Computed values

At the SevenNet-0 (machine-learned potential) level, S replacing N (site 2 of 3) in ordered Sc0.75Al0.25N in Pmmm (under +0.75% of biaxial strain in the (100) plane ({110} on the underlying cubic axes), 1 in 16) shows a substitution energy of 1.38 eV.
According to rigid-ion Morse (force field), the (110) surface of MgZnO2 in P4/mmm (8.5 Å film) has a surface energy of 1.05 J/m².
At the DFT (PBE) level, the (100) surface of TaNbAsP in Imm2 (5.1 Å film) shows a mean distance to the nearest neighbour of 2.494 Å, a distance between the film's outermost nuclei of 3.706 Å and a shortest distance between two atoms of 2.360 Å.
According to SevenNet-l3i5 (machine-learned potential), Hg replacing Al (next to 3 As and 1 P) in GaAl2P2As in P3m1 (1 in 8) has a substitution energy of 1.82 eV.
At the DFT (PBE) level, Ni3Ga in Pm-3m shows a lattice constant a of 3.585 Å. In experiments on it, a = 3.576 Å.
At the RPBE level, the (110) surface plane of lithium copper oxide (LiCuO) in I4/mmm (12.0 Å film) shows an electron affinity of 2.17 eV.
According to r2SCAN+rVV10, Mn replacing Cu in stannite-type Cu2HgSnSe4 (25% Mn) (remark: doubtful: the moment doesn't fit the electron count, so bands are partly filled on this k-mesh) has a net spin moment of the cell of 4.43 μB and a largest spin moment on one atom of 4.223 μB.
At the PBEsol+D3 level, a neutral In vacancy in NaSrIn3P4 in P-43m (36-atom cell) shows a computed gap between filled and empty levels of 0.000 eV.
At the rev-vdW-DF2 level, an isolated sheet of GeSb2Se4 in R3m (1 layer) shows a mean distance to the nearest neighbour of 2.775 Å, a height between the outermost atoms of 10.50 Å and a lattice constant a of 3.985 Å.
According to DFT (r2SCAN), HfSn2GeO8 in Imm2 has a computed widest gap near the Fermi level of 2.019 eV and a computed gap between filled and empty levels of 2.019 eV.
At the DFT (PBEsol) level, Ge substituting for As in zinc-blende InAs in F-43m (1 in 16) (remark: doubtful) shows a net spin moment of the cell of 0.410 μB and a largest spin moment on one atom of 0.061 μB.
According to DFT (r2SCAN), the (100) surface of D022 VAl3 in I4/mmm (5.7 Å film) (remark: doubtful) has a work function of 4.46 eV.
At the PBE+D3(BJ) level, an ordered Mg0.25Zn0.75O(11-20) slab in P3m1 (4.9 Å film) shows a computed band gap of 2.11 eV. Measurements on Mg0.25Zn0.75O (alloy, wurtzite, P63mc) find a band gap of 3.8 eV (film, 300 K, optical absorption).
According to vdW-DF-cx, an isolated sheet of 2H-tantalum(IV) sulfide (1 layer) has a work function of 6.09 eV. In experiments on TaS2 (P63/mmc), the work function is 5.6 eV.
According to DFT (r2SCAN), Ni replacing Li (3-fold site) in intermetallic LiCaSn in P-6m2 (1 in 12) has a lattice constant a of 4.848 Å, a lattice constant c of 10.95 Å, a mean distance from the doped site to its 3 nearest neighbours of 2.676 Å and a change in volume per atom of -1.112 %.
According to DFT (PBEsol), the (110) surface plane of GaTaO4 (gallium orthotantalate) in I41/amd (4.5 Å film) has a mean distance to the nearest neighbour of 1.920 Å, a distance between the film's outermost nuclei of 4.097 Å and a shortest distance between two atoms of 1.877 Å.
According to DFT (LDA), an intermetallic PtNi3(001) slab in C2/m (8.5 Å film) has a density of states within about 0.2 eV of the Fermi level of 1.838 states/eV per atom, a spin polarisation near the Fermi level of -74.77 % and a largest spin moment on one atom of 0.763 μB.
At the PBEsol+D3 level, Ge replacing Sb (next to 4 Ga) in In3Ga3As4Sb2 in P3m1 (1 in 6) (remark: doubtful) shows a net spin moment of the cell of 0.110 μB and a largest spin moment on one atom of 0.011 μB.
At the PBE+D3(BJ) level, TiSiS4 in P-4m2 shows a volume of 21.5 Å³ per atom.
According to DFT (r2SCAN), an ordered Ge0.4Si0.6(001) slab in C2/m (5.3 Å film, hydrogen-capped) has an ionization energy of 5.42 eV.
At the DFT (r2SCAN) level, intermetallic PtCuAl4 in P4/mmm shows a density of states within about 0.2 eV of the Fermi level of 0.327 states/eV per atom.
According to PET-OMAD-S (machine-learned potential), barium lanthanum arsenide (Ba3LaAs2) in Immm has a formation energy of -0.85 eV per atom.
At the DFT (r2SCAN) level, Fe replacing W (next to 6 S) in a sheet of W2MoS4Se2 (25% Fe) shows an electron affinity of 5.13 eV.
At the DFT (LDA) level, a neutral Se vacancy (site 1 of 3) in Ga4Se3S in P3m1 (32-atom cell) shows a computed gap between filled and empty levels of 0.324 eV.